crystal & symmetry & case & functional & result & lab value \\
\hline
chromium chloride CrCl2 & P2_1/c, No. 14 & - & r2SCAN+U & calculated minimum direct band gap 1.81 eV & - \\
Cu2CdS2 & C222 & - & r²SCAN & mass density 4.71 g/cc; energy relative to the most stable decomposition products 77 meV/atom; cohesive energy per atom 3.33 eV per atom & - \\
silver magnesium aluminum sulfide AgMg2AlS4 & Pmn2_1, No. 31 & - & r2SCAN+rVV10 & enthalpy of formation -1.28 eV per atom & - \\
sodium tin nitride NaSnN & P6_3mc, No. 186 & - & optB86b-vdW & enthalpy of formation -0.18 eV per atom & - \\
cesium bismuth antimonide Cs6BiSb & P-6, No. 174 & - & GGA-PBE & cell volume per atom 68.8 Å^3/atom & - \\
barium cadmium oxide BaCdO2 & R-3m, No. 166 & - & r2SCANh & calculated minimum direct band gap 3.62 eV; mass density 7.11 g/cc; energy relative to the most stable decomposition products 138 meV/atom & - \\
TlBaAcCuO5 & P2_1, No. 4 & - & r²SCAN & enthalpy of formation -2.10 eV per atom & - \\
CaB6O10 & Pm, No. 6 & - & r²SCAN & mass density 2.79 g/cc; energy relative to the most stable decomposition products 131 meV/atom; cohesive energy per atom 6.58 eV per atom & CaB6O10 (P21/c): density 2.546 g/cm³ (single crystal, X-ray density, X-ray diffraction) \\
KRuRhSb2 & P4/nmm & - & r²SCAN & calculated energy gap 0.00 eV & - \\
CoSe & P63/mmc & - & LDA & enthalpy of formation -0.25 eV per atom & formation enthalpy -14.6 kcal/mol (298 K) \\
intermetallic Re2Al & I4/mmm, No. 139 & - & r²SCAN & shear elastic modulus 154 GPa; tensile modulus 390 GPa & - \\
sodium iron fluoride NaFeF4 & P2_1/c, No. 14 & - & r2SCAN+U & mass density 3.34 g/cc; energy relative to the most stable decomposition products -5 meV/atom & NaFeF4 (NaNbO2F2 type, P21/c): density 3.28 g/cm³ (single crystal, measured density) \\
RhSeI & P3m1, No. 156 & - & HSE & calculated minimum direct band gap 1.59 eV; calculated SOC-corrected band gap 0.63 eV & - \\
manganese iron chloride Mn2FeCl6 & Pnnm, No. 58 & - & r2SCAN+U & enthalpy of formation -1.48 eV per atom & - \\
Th6Mn23-type Zr6Fe23 & - & - & r²SCAN & maximum local magnetic moment 2.81 μ_B; net magnetization 1.45 T; unsigned degree of spin polarisation at E_F 33 %; ferromagnetic stabilization energy relative to the lowest competing magnetic order 63 meV per magnetic atom & - \\
cesium gallium chloride Cs3GaCl6 & C222_1, No. 20 & - & r2SCAN+rVV10 & net magnetic moment μ 0.00 μB per atom & - \\
scandium vanadium carbide ScVC2 & R-3m, No. 166 & treated as non-magnetic & r²SCAN & enthalpy of formation -0.57 eV per atom & - \\
KNaTe5 & Cmcm & - & HSE & calculated energy gap 0.36 eV & - \\
potassium tin antimonide KSnSb & P6_3mc, No. 186 & - & HSE & calculated energy gap 0.70 eV & band gap 0.54 eV (powder, diffuse reflectance) \\
CoRh(BO3)2 & R-3, No. 148 & treated as non-magnetic & r2SCAN+U & shear elastic modulus 140 GPa; tensile modulus 351 GPa & - \\
intermetallic RbPdPb & F-43m, No. 216 & - & r²SCAN & cell volume per atom 35.8 Å^3/atom & - \\
TiSn2O6 & P42/mnm & - & GGA-PBE & net magnetic moment μ 0.00 μB per atom & - \\
chromium fluoride Cr3F7 & Cmmm, No. 65 & - & r2SCAN+U & maximum local magnetic moment 2.88 μ_B; net magnetization 0.00 T; ferromagnetic stabilization energy relative to the lowest competing magnetic order -119 meV per magnetic atom & - \\
K2PbO2F2 & I4/mmm, No. 139 & - & r2SCAN+rVV10 & cell volume per atom 16.9 Å^3/atom & - \\